compound  space group  case  theory  remark  result  lab value
intermetallic Nb15V  Cmmm, no. 65  under +2.25% shear between [001] and [100]  GGA-PBEsol  doubtful  energy relative to the unstrained cell 0.649 meV/atom  -
C14H12F4At2N2  P2_1/c, no. 14  -  LDA  -  volume 11.2 Å³/atom  -
zirconium platinum sulfide ZrPtS4  P2/m, no. 10  +1% uniaxial strain parallel to [001]  rSCAN  doubtful  hole mass (harmonic mean over directions) 0.668 m_e  -
Cu2ZnCdGa2S6  P1, no. 1  -  BLYP+U  -  calculated band gap 0.81 eV  -
Rb2SnSeTe  P2_1/m, no. 11  -  GGA-PBEsol  -  hole mass (harmonic mean over directions) 0.399 m_e; median energy of the optical transitions 3.244 eV  -
4Hb-tantalum disulphide  P6_3/mmc, no. 194  ε_biax = +1.5% in the (0001) plane  r²SCAN+D3(BJ)  -  lattice constant a 3.392 Å; lattice constant c 23.66 Å; density 6.903 g/cm³; mean distance to the nearest neighbour 2.477 Å; shortest distance from S to its first shell of neighbours 2.470 Å; longest distance from S to its first shell of neighbours 2.484 Å  unstrained TaS2 (2s, P63/mmc): density 6.93 g/cm³ (x-ray); unstrained TaS2 (4Hb, P63/mmc): a = 3.332, c = 23.62 Å
potassium calcium lead iodide K2CaPbI6  Fm-3m, no. 225  in the unit cell of K2CaPbBr6  HSE06  doubtful  mean electron effective mass 0.29 m_e  -
rubidium molybdenum sulfide Rb4MoS4  P-43m, no. 215  -  AM05  -  formation energy -0.92 eV/atom  -
EuRh2  Fd-3m  -3.6% biaxial strain in the (001) plane  BEEF-vdW  -  volume 18.4 Å³/atom  unstrained EuRh2 (Fd-3m): volume 17.73 Å³/atom (diffraction)
tantalum niobium vanadium oxide TaNbVO6  Cm, no. 8  120° spiral magnetic order  HSE06  -  largest spin moment on one atom 2.612 μB  -
yttrium hexaboride  Pm-3m, no. 221  +3% uniaxial strain parallel to [111]  PET-MAD-S 1.6 (machine-learned potential)  -  energy relative to the unstrained cell 3.275 meV/atom; uniaxial stress, positive in tension 3.422 GPa  -
Pb4CdS4Te  I4/m, no. 87  +1% uniaxial strain parallel to [100]  r²SCAN  -  mean electron effective mass 0.24 m_e  -